First-principles data

In experiments on PbI2 (R-3m), the volume is 41.84 Å³/atom (diffraction). Within DFT-PBE, PbI2 [P1] is found to have a volume per atom of 49.4 Å^3/atom.
rhodium mononitride [Fm-3m, No. 225] was studied in DFT-r2SCAN, where its volume per atom equals 10.0 Å^3/atom.
BaO6Pb2Te [C2/m, No. 12] was studied in r2SCANh, where its enthalpy of formation equals -1.59 eV atom⁻¹.
AgPo4Rb2Ta [C2, No. 5] was studied in r2SCAN+rVV10, where its enthalpy of formation equals -0.50 eV atom⁻¹.
Within DFT-r2SCAN, AsCo3Fe3Rh [R-3m, No. 166] is found to have an enthalpy of formation of -0.12 eV atom⁻¹.
Within r2SCAN+rVV10, C3Ni2S6Ta6 [R-3m, No. 166] is found to have a ρ_calc of 9.69 g cm⁻³, an energy above the lowest-energy combination of other phases of 42 meV/atom, a cohesive energy of the solid of 6.88 eV atom⁻¹ and a D(EF) of 0.17 per eV per atom.
CFe2SiSm [Cmcm, No. 63] was studied in DFT-PBE (remark: 4f moments left out), where its magnetization M equals 0.00 μB/atom.
EuIr2P2 [I4/mmm, No. 139] was studied in DFT-r2SCAN, where its ρ_calc equals 11.03 g cm⁻³, its energy above the lowest-energy combination of other phases equals 127 meV/atom, its cohesive energy of the solid equals 5.60 eV atom⁻¹ and its D(EF) equals 0.40 per eV per atom.
Within r2SCAN+U, K2O6TcW [Fm-3m, No. 225] is found to have a ρ_calc of 6.26 g cm⁻³.
Within r2SCAN+rVV10, CIU [C2/m, No. 12] is found to have a volume per atom of 24.3 Å^3/atom.
In the lab, Co12Mg2P7 (P-6) shows a volume of 11.74 Å³/atom (diffraction). Within DFT-r2SCAN, Co12Mg2P7 [P-6, No. 174] is found to have a volume per atom of 11.2 Å^3/atom.
Within the filling of voids (a learned potential's choice of filling), strontium metaniobate [Pmm2, No. 25] (element: Li) is found to have a number of Li atoms inserted per formula unit of 1.
Bi6LuMn5 [R3m, No. 160] was studied in DFT-r2SCAN, where its enthalpy of formation equals -0.14 eV atom⁻¹.
Within r2SCAN+rVV10, MoSe4Ta [Pm, No. 6] is found to have an enthalpy of formation of -0.83 eV atom⁻¹.
AgMnF4 [P-1] was studied in r2SCAN+rVV10, where its enthalpy of formation equals -2.30 eV atom⁻¹.
Within DFT-r2SCAN, AlNiSi [I4/mmm, No. 139] is found to have an enthalpy of formation of -0.42 eV atom⁻¹.